[r2SCAN meta-GGA] beta-NiAl: cell volume per atom = 11.7 Å³/atom; vs measured: volume 11.96 Å³/atom (diffraction)